We ran DFT-LDA on ScInB2O6 (R-3) (1 + 1 superlattice) (remark: doubtful: it includes the strain energy of another functional's geometry) and found that its heat of formation is -2.82 eV per atom.
We ran DFT-LDA on a 2D slab of bismuth telluride Bi2Te3 (two layers, parallel, Te over Te) and found that its ionization potential (IP) is 5.31 eV.
We ran DFT (PBEsol) on Ge1 Si1 Sn6 (#115) (1 + 1 superlattice) and found that its stiffness matrix element C33 is 73.48 GPa, its stiffness matrix element C44 is 31.69 GPa, its ν_H is 0.273, its Vickers hardness predicted by an empirical model is 3.885 GPa, its polycrystalline longitudinal sound velocity is 3.903 km s⁻¹ and its shear sound speed (polycrystalline) is 2.181 km s⁻¹.
We ran DFT (PBEsol) on Cd3 S1 Se2 Te1 Zn1 (#6) (1 + 1 superlattice) (remark: doubtful: the cells may differ in a second way, such as a distortion that only some of them made, so their differences needn't come from the stated change) and found that its mean nearest-neighbour (NN) spacing is 2.504 Å.
We ran DFT-LDA on Ge1 K1 Sb1 (#186) and found that its heat of formation is -0.27 eV per atom.
When the barium strontium hafnium oxide BaSrHf2O6 (#123) is calculated with DFT (PBE), the mass density is 7.764 g/cc, the mean nearest-neighbour (NN) spacing is 2.248 Å, the lattice constant a is 4.170 Å, the cell length c is 8.339 Å and the average bond length from Hf to its 6 closest atoms is 2.085 Å.
We ran DFT (PBE) on the hafnium titanium oxide HfTiO4 (#51) (2 + 2 superlattice) and found that its average volume per atom is 12.9 Å^3/atom.
We ran PBE+D3 on a 2D slab of indium gallium telluride InGaTe2 (two layers, turned 180°, Te over a hollow) and found that its computed lowest direct bandgap is 0.860 eV.
When intermetallic Mg2LiAu (#225) (1 + 1 superlattice) is calculated with MS2, the density of states within about 0.4 eV of the Fermi energy is 0.322 states/eV per atom.
When defect chalcopyrite HgGa2S4 (#82) is calculated with DFT (PBEsol), the average volume per atom is 22.2 Å^3/atom. When it is measured, the volume is 22.21 Å³/atom (diffraction).
When the sodium lithium bismuth telluride NaLiBi2Te4 (#119) (1 + 1 superlattice) is calculated with HSE06@PBE, the computed band gap E_g is 0.78 eV.
When ScAlO3 (Pm-3m) is calculated with DFT (r2SCAN), the heat of formation is -3.21 eV per atom.